* ordered GaTe0.5Se0.5 [P3m1], two-dimensional (2D) nanosheet, 1L: PBE+D3 theoretical direct gap Eg,dir 1.361 eV [measured: GaTe0.5Se0.5 (alloy, monoclinic, C2/m): band gap 1.8 eV (nanostructure, photoluminescence)]
* Sb2OTe2 [C2/m]: PBE+D3 volume 29.0 A^3/atom
* Pt2Mo-type MoNi2 [Immm], (110) surface, 8.4 Å film: MACE-MPA-0 (machine-learned potential) γ_surf 2.31 J/m^2
* Li2PdH4 [I4/mmm], neutral palladium-on-lithium antisite defect (Pd_{Li}), simulation box of 28 atoms: PBEsol average outward relaxation of the first-neighbor shell around the defect -0.242 Å, maximum host-atom displacement 0.279 Å
* ordered Cd0.75Zn0.25Se(010) slab [Cm], slab thickness = 6.3 Å: PBEsol average nearest-neighbor distance 2.505 Å, film thickness t from the outermost nuclear positions 4.704 Å, shortest interatomic distance 2.373 Å
* L12-ordered Au3Cu(111) slab, slab thickness = 4.6 Å: PBEsol γ_surf 1.06 J/m^2
* Cu3Au-type VIr3, neutral interstitial oxygen (O_{i}), simulation box of 32 atoms: r2SCAN DOS near EF (about ±0.4 eV) 0.596 states/eV per atom
* FeCu [P4/mmm]: RPBE (remark: doubtful: it includes the strain energy of another functional's geometry) E_form 0.20 eV per atom [measured: FeCu (alloy, Fm-3m): formation enthalpy 25.99 kJ/mol (DSC heat of decomposition into Fe and Cu)]
* Lu2AgLiS4 [Pm]: RPBE theoretical bandgap 2.44 eV
* WTaS2Se2 [P-6m2], neutral vacant selenium site (Vac_{Se}), simulation box of 24 atoms: rev-vdW-DF2 (remark: doubtful) DOS near EF (about ±0.4 eV) 0.329 states/eV per atom
* 211 MAX phase V2AlC(10-10) slab, slab thickness = 10.1 Å: LDA (remark: doubtful: it includes the strain energy of another functional's geometry) γ_surf 3.52 J/m^2
* ordered Hf0.5Zr0.5C [P4/mmm]: SevenNet-0 (machine-learned potential) volume 12.9 A^3/atom
* HfZrSi2O8 [I-4], neutral Si vacancy (site 2 of 2), 24-atom cell: PBEsol theoretical maximum gap around the Fermi energy 3.785 eV, theoretical occupied-unoccupied gap 0.376 eV
* HfPtSi [F-43m]: PBE cell length a 6.096 Å, ρ_calc 11.78 g/cm3, average nearest-neighbor distance 2.640 Å, shortest interatomic distance 2.640 Å
* MnBi2Te4, neutral Te vacancy (next to 3 Mn) in a sheet, 28-atom cell: PBEsol (remark: doubtful) electron work function 4.25 eV
* GaN [Cmc21], C substituting for N, under -1.5% of biaxial strain in the (11-20) plane, 12.5% C: PBE theoretical maximum gap around the Fermi energy 1.873 eV, theoretical occupied-unoccupied gap 0.000 eV [measured: undoped GaN (P63mc): band gap 3.39 eV (300 K)]
* In3PAsSb(11-20) slab [P3m1], slab thickness = 6.6 Å: PBE IP 4.91 eV
* PbCdSeTe [R3m]: PET-MAD-S 1.6 (machine-learned potential) elastic constant C44 18.10 GPa, Poisson's ratio from the Hill-averaged bulk and shear moduli 0.333, polycrystalline P-wave velocity 3.059 km s⁻¹, polycrystalline shear wave velocity 1.532 km s⁻¹, θD from the mean sound velocity 167.1 K
* ordered Si0.625Ge0.375 [P-43m]: PBEsol0 theoretical bandgap 1.63 eV
* Ge3CSi12 [I-4m2]: GFN1-xTB (tight binding) volume 20.8 A^3/atom
* bct In(101) slab, slab thickness = 16.2 Å: PBEsol (remark: doubtful) DOS near EF (about ±0.2 eV) 0.482 states/eV per atom
* ordered Sn0.75Si0.25(110) slab [I-42d], slab thickness = 5.6 Å: rev-vdW-DF2 theoretical bandgap 0.00 eV
* spinel Sn3N4 [Fd-3m], neutral Sn vacancy (6-fold site), 28-atom cell: PBEsol net spin magnetisation per cell 4.002 Bohr magnetons, maximum site-projected spin moment 0.405 Bohr magnetons
* TaMoS2Se2 [P3m1], phosphorus atom occupying a sulfur lattice site (P_{S}) (next to 3 Ta), 1 out of 8: optB88-vdW (remark: doubtful: it includes the strain energy of another functional's geometry) substitutional energy 2.02 eV
* NiAs-type AuSn(11-20) slab, slab thickness = 6.5 Å: LDA electron work function 4.64 eV
* NiTi2 [Fm-3m], neutral vacant nickel site (Vac_{Ni}), nickel-rich, 24 atoms/cell: PW91 E_form 1.91 eV
* CoNi4Al3Si2 [Amm2]: SCAN (remark: doubtful: it includes the strain energy of another functional's geometry) mixing energy relative to CoNi4Al5 and CoNi4Si5 in the Cmmm structure -45.74 meV/atom
* ordered Sn0.375Si0.125Ge0.5 [P-43m], gallium atom occupying a tin lattice site (Ga_{Sn}), 1 out of 12: PBE (remark: doubtful) DOS near EF (about ±0.4 eV) 0.133 states/eV per atom
* Si2N2O [Cmc2_1], neutral vacant silicon site (Vac_{Si}), simulation box of 30 atoms: PBE net spin magnetisation per cell 4 Bohr magnetons
* filled skutterudite NaFe4Sb12, neutral vacant iron site (Vac_{Fe}), simulation box of 34 atoms: PBEsol DOS near EF (about ±0.4 eV) 0.712 states/eV per atom, spin polarization near EF -29.91 %, net spin magnetisation per cell 3.235 Bohr magnetons, maximum site-projected spin moment 0.727 Bohr magnetons
* PdNi(10-10) slab [R-3m], slab thickness = 5.4 Å: PBEsol electron work function 4.91 eV
* Ga2AlAs3(010) slab [Imm2], slab thickness = 6.1 Å: PBE γ_surf 0.60 J/m^2